Computed values

Formula & Space group & Functional & Remark & Result & experiment \\
\hline
hexagonal elpasolite Cs₂NaFeF₆ & - & DFT-PBE & - & magnetic moment 0.00 μB/atom & - \\
α-TiBr₃ & - & hybrid DFT (HSE06) & - & calculated least direct gap 2.58 eV & - \\
WTe₂Cl₄ & #8 & r2SCAN+D4 & - & magnetic moment 0.00 μB/atom & - \\
TiAl₂ & #123 & DFT (r2SCAN) & - & magnetic moment 0.02 μB/atom & - \\
Co₃ZnGe₂ & #191 & DFT (r2SCAN) & - & volume 13.7 Å³/atom & - \\
Ra₂Fe₂O₅ & #139 & DFT (r2SCAN) & - & largest atomic moment 3.54 μB; magnetisation 0.00 T; lead of parallel spins over the best other order -307.1 meV per magnetic atom & - \\
WZ InP & - & DFT (r2SCAN) & - & formation energy -0.37 eV/atom & InP (F-43m): formation enthalpy -75 kJ/mol (298 K, thermochemical tables) \\
U4RhGa12 & Im-3m & DFT (r2SCAN) & - & magnetic moment 0.00 μB/atom & - \\
NbMoO₄ & #109 & r2SCAN+U & - & density 5.82 g/cm³ & - \\
Cu₃TiO₄ & #12 & DFT (r2SCAN) & - & volume 11.8 Å³/atom & - \\
CsCe3Br10 & Fm-3m & r2SCAN+U & the magnetic order is undecided & magnetic moment 0.07 μB/atom & - \\
YCu2BS4 & I-42m & hybrid DFT (HSE06) & - & magnetic moment 0.00 μB/atom & - \\
Sr₂FeTiO₆ & #123 & DFT (r2SCAN) & - & bulk modulus 177 GPa; shear modulus 112 GPa; Young's modulus 277 GPa & - \\
CuS & #166 & PET-MAD, harmonic, on a structure that the potential relaxed and DFT didn't & - & lowest optical phonon at Γ (negative if imaginary) by a learned potential 18 cm⁻¹; highest phonon at Γ without the LO shift by a learned potential 485 cm⁻¹; lowest phonon among the waves that double the cell (negative if imaginary) by a learned potential 9 cm⁻¹; most imaginary phonon (negative, or 0 if there is none) by a learned potential 0 cm⁻¹; top of the phonon spectrum by a learned potential 485 cm⁻¹; mean phonon frequency by a learned potential 197 cm⁻¹ & CuS (P63/mmc): highest zone-centre phonon 475 cm⁻¹ (film, Raman spectroscopy) \\
CuZnBS₃ & #20 & hybrid DFT (HSE06) & - & magnetic moment 0.00 μB/atom & - \\
KNa₂PS₄ & #121 & r2SCAN+rVV10 & - & density 2.08 g/cm³; energy above competing phases 14 meV/atom; cohesive energy 3.47 eV/atom & - \\
LiLaTc2O6 & Pmc21 & DFT (r2SCAN) & - & formation energy -2.30 eV/atom & - \\
NiTeO₃ & #62 & r2SCAN+rVV10 & - & volume 11.4 Å³/atom & - \\
UNSe & #64 & DFT (r2SCAN) & - & volume 18.4 Å³/atom & - \\
Ca₃UN₄ & #139 & DFT (r2SCAN) & - & density 5.84 g/cm³; cohesive energy 5.36 eV/atom & - \\
BaRu2O6 & P63/mcm & DFT (r2SCAN) & - & largest atomic moment 1.38 μB; magnetisation 0.00 T; lead of parallel spins over the best other order -255 meV per magnetic atom & - \\
K₃SI & #221 & hybrid DFT (HSE06) & - & calculated least direct gap 2.68 eV & - \\
ZrNiPb & #216 & DFT (r2SCAN) & - & volume 19.8 Å³/atom & - \\
TlCaF₃ & #161 & hybrid DFT (HSE06) & - & calculated band gap 5.71 eV & - \\
CaAl₂O(BO₃)₂ & #167 & DFT (r2SCAN) & - & electronic permittivity by r2SCAN 2.40 & - \\
Cs₃As₃P₄ & #8 & DFT (r2SCAN) & - & calculated least direct gap 2.17 eV & - \\
LaLuSe₃ & #63 & DFT (r2SCAN) & - & shear modulus 33 GPa; Young's modulus 85 GPa & - \\
Li₂CoFeO₄ & #119 & DFT (r2SCAN) & - & volume 8.7 Å³/atom & - \\
Ca₃Si₈P₈Cl₆ & #5 & r2SCAN+rVV10 & - & density 2.20 g/cm³; cohesive energy 4.35 eV/atom & - \\
Ni₂HfO₄ & #88 & DFT (r2SCAN) & - & bulk modulus 247 GPa & - \\
SrLaMnN₄ & #11 & DFT (r2SCAN) & - & calculated band gap 1.40 eV & - \\
KAgSe & #129 & hybrid DFT (HSE06) & - & formation energy -0.78 eV/atom & - \\